Calculated properties

As measured, bulk NiMoO4 (C2/m) has a band gap of 2.2 eV. We ran HISS on the (110) surface of nickel molybdate (space group Cmcm) (14.1 Å film) and found that its computed energy gap is 3.90 eV.

We ran PBEsol on the (100) surface of As₂FeRhSr (space group I4̄m2) (4.0 Å film) and found that its computed energy gap is 0.00 eV.

When Ag₂HgS₄Si (space group I4̄2m) is calculated with HSE06, the computed energy gap is 1.44 eV.

We ran B3LYP on ordered CuInSe₀.₂₅S₁.₇₅ (space group Imm2) and found that its computed energy gap is 1.43 eV.

When NiZn₅ (space group Amm2) is calculated with HSEsol+SOC, the computed energy gap is 0.00 eV.

We ran HSE06 on the (101̄0) surface of F₆MgZn₂ (space group P3̄1m) (17.7 Å film) and found that its computed energy gap is 6.73 eV.

We ran HSE06 on the (100) surface of AlHf₂Si₂ (space group Immm) (9.6 Å film) and found that its computed energy gap is 0.00 eV.

When the (110) surface of AgGa₂Pt₃ (space group P4/mmm) (8.1 Å film) is calculated with PBEsol, the computed energy gap is 0.00 eV.

We ran HSE06 on Cu₂NiSi (space group Fmmm) and found that its computed energy gap is 0.00 eV.

Measurements on bulk TaSe2 (P63/mmc) find a band gap of 0 eV (a metal, no gap). We ran r2SCAN+D3(BJ) on a sheet of TaSe2 (space group R-3m) (2 layers) and found that its computed energy gap is 0.00 eV.

When a (010)-cut slab of cesium selenide (about 10 Å thick, with K for the outermost Cs) is calculated with MS-B86bl, the computed energy gap is 2.06 eV.

We ran HISS on GePtZr₂ (space group P2₁/m) and found that its computed energy gap is 0.00 eV.